Calculated properties

* Cu2Sb (space group P4/nmm): r2SCAN density of states within about 0.4 eV of the Fermi level 0.273 states/eV per atom
* Ti3SiO8 (space group Immm): r2SCAN calculated band gap 1.99 eV
* chalcopyrite CuAlSe2(110) surface, 3.9 Å thin film: PBE+D3(BJ) calculated smallest direct gap 2.492 eV; vs experiment: bulk CuAlSe2 (I-42d): band gap 2.72 eV (298 K, direct)
* ferroelectric LiTaO3(11-20) surface, 7.8 Å thin film: PBE mean distance to the nearest neighbour 1.914 Å, distance between the film's outermost nuclei 7.826 Å, shortest distance between two atoms 1.803 Å
* RbNaH2O2 (space group Pm), neutral O vacancy (6-fold site), 36-atom cell, from the pure elements: MACE-MPA-0 (machine-learned potential) defect formation energy 3.94 eV
* Ni2GeSi (space group P21/m), (001) surface, 5.8 Å film: LDA (remark: doubtful: it includes the strain energy of another functional's geometry) surface energy 1.80 J/m2
* LiMoC2(11-20) surface (space group R-3m), 4.6 Å thin film: r2SCAN calculated band gap 0.00 eV
* TiTaAl4 (space group Amm2), (010) surface, 7.7 Å film: r2SCAN density of states within about 0.2 eV of the Fermi level 0.440 states/eV per atom
* GaVC2 (space group R3m), Ge(V) center, 1/7 substitution: PBE substitution energy 1.82 eV
* Hf2Zr2N3 (space group R3m), Vac(Zr)^0 center (3-fold site), biaxially strained by -0.8% in the (0001) plane (ordered-cell indices), supercell of 28 atoms, chemical potentials of the pure elements: PBE defect formation energy 3.10 eV
* Ca2Au2Pb (space group P4/mbm), (100) surface, 7.8 Å film: LDA (remark: doubtful) density of states within about 0.2 eV of the Fermi level 0.574 states/eV per atom
* rock-salt YBi: revPBE (remark: doubtful: it includes the strain energy of another functional's geometry) energy of formation -0.91 eV/atom; vs experiment: formation enthalpy -44 kcal/mol (NaCl type)
* chalcopyrite CuInSe2 (space group I-42d): PET-OMat-S (machine-learned potential) volume 25.4 Å³/atom; vs experiment: volume 24.29 Å³/atom (diffraction)
* Li2CuP (space group P6_3/mmc), Cd(Li) center, 1/16 substitution: r2SCAN substitution energy 2.11 eV
* Hf3S2Se2Te2, 2D sheet: PBE (remark: doubtful) work function 4.89 eV
* Sr2MgB2S6 (space group C2/m): PBE0 calculated widest gap near the Fermi level 3.282 eV, calculated gap between filled and empty levels 3.282 eV
* rutile SnO2(101) surface, 10.8 Å thin film: r2SCAN+D3(BJ) surface energy 1.92 J/m2
* GaAlNP (space group P3m1), Vac(Ga)^0 center (next to 1 N and 3 P), biaxially strained by -1% in the (0001) plane (ordered-cell indices), supercell of 32 atoms, chemical potentials of the pure elements: r2SCAN (remark: doubtful: it includes the strain energy of another functional's geometry) defect formation energy -0.39 eV
* Ga2AlAs2Sb(100) surface (space group I-4m2), 4.2 Å thin film: vdW-DF-cx ionization energy 4.89 eV
* Y2Bi3SbO8Br2 (space group I4mm): MACE-MPA-0+D3(BJ) (machine-learned potential) transverse speed of sound in a polycrystal 2.312 km/s, elastic Debye temperature 299.4 K
* TaNi3(100) surface (space group Pmmn), 8.5 Å thin film: LDA work function 5.11 eV
* Zn6Al3GaO12 (space group Pm): SevenNet-l3i5 (machine-learned potential) energy of formation -1.95 eV/atom
* Cd3SSe2(10-10) surface (space group P-3m1), 3.4 Å thin film: PBEsol surface energy 0.40 J/m2
* RuNiGe2 (space group Pmn21), (100) surface, 4.7 Å film: PBEsol work function 4.71 eV
* ordered Sc0.5Al0.5N(11-20) surface (space group R3m), 9.7 Å thin film: LDA calculated smallest direct gap 2.090 eV
* rock-salt CaSe (space group Fm-3m): PBE calculated smallest direct gap 2.991 eV; vs experiment: smallest direct gap 4.9 eV (NaCl structure, 2 K, at X)
* beta-Ge3N4 (space group P63/m), (0001) surface, 6.2 Å film: PBE electron affinity 5.12 eV
* CsReN2F2 (space group C2/c), (001) surface, 6.1 Å film: PBEsol ionization energy 5.40 eV
* WReSe4 (space group Cm), sheet, 1 layer: r2SCAN (remark: doubtful: it includes the strain energy of another functional's geometry) energy of formation -0.36 eV/atom
* Ga3PAs2 (space group Imm2), (010) surface, 12.0 Å film: HSE06@PBE calculated band gap 1.65 eV
* chalcopyrite CdGeP2, In(Cd) center, with 12.5% indium: r2SCAN lattice constant a 5.783 Å, lattice constant c 10.85 Å, mean distance from the doped site to its 4 nearest neighbours 2.565 Å, change in volume per atom 0.958 %
* PbCdSSe (space group R3m), Vac(Se)^0 center, pure-element reservoirs, 28-atom supercell: SevenNet-0 (machine-learned potential) defect formation energy 1.23 eV